PBEsol predicts that ordered AlP0.875As0.125 (Cm) (ε_biax = +1% in the (010) plane) has an E_strain of 2.117 meV per atom and an average in-plane normal stress (+ tensile, − compressive) of 1.620 GPa. GFN1-xTB (tight binding) gives ordered Ge0.5Si1.5C3 (R3m) (under 1 GPa) a N(E) within ~0.2 eV of EF of 0.162 states/eV per atom. MACE-MPA-0 (machine-learned potential) predicts that SnMgS2 (P4/nmm) (remark: doubtful: it includes the strain energy of another functional's geometry) has an enthalpy of formation of -0.72 eV per atom. PBE0@PBE gives a two-dimensional crystal of GeS (germanium monosulfide) (in-plane strain: -2.4%, biaxial) an E_vac − E_CBM of 2.89 eV. GW (G0W0 from LDA) gives tetragonal BaTiO3 (P4mm) (-1.5% uniaxial strain along [001]) a theoretical band gap Eg of 3.36 eV. In experiments on unstrained BaTiO3 (tetragonal, P4mm), the band gap is 3.3 eV. PBEsol predicts that CuAl (P4/mmm) (+2.25% biaxial strain parallel to (001), zero out-of-plane strain) has a mean distance to the closest neighbouring atom of 2.616 Å, a shortest bond length from Cu to its first coordination sphere of 2.616 Å and a maximum first-shell bond length around copper of 2.881 Å. rSCAN gives SiGeN2O (P21) an average electron effective mass of 0.42 m0. PBE+U gives Ag2Cr5Ge4O14 (P1) a volume per atom of 14.4 Å^3/atom. HSE06@PBE predicts that a two-dimensional crystal of InBiSe3 has a valence band maximum below the vacuum level of 6.04 eV. PET-MAD-S 1.6 (machine-learned potential) predicts that NaSrP (P-62m) (+1% biaxial strain in the (0001) plane, other dimensions held) has a wavenumber of the lowest-lying optical phonon at the Brillouin zone centre (negative if imaginary) of 87.54 cm^-1. rSCAN predicts that RbSr2AsI2 (P-6m2) has an enthalpy of formation of -1.64 eV per atom. PET-OMAD-S (machine-learned potential) gives Ta2O5 (tantalum(V) oxide) (Pmmn) (+0.75% uniaxial deformation along [010]) a volume per atom of 13.8 Å^3/atom. Measurements on unstrained Ta2O5 (Pmmm) find a volume of 12.73 Å³/atom (diffraction).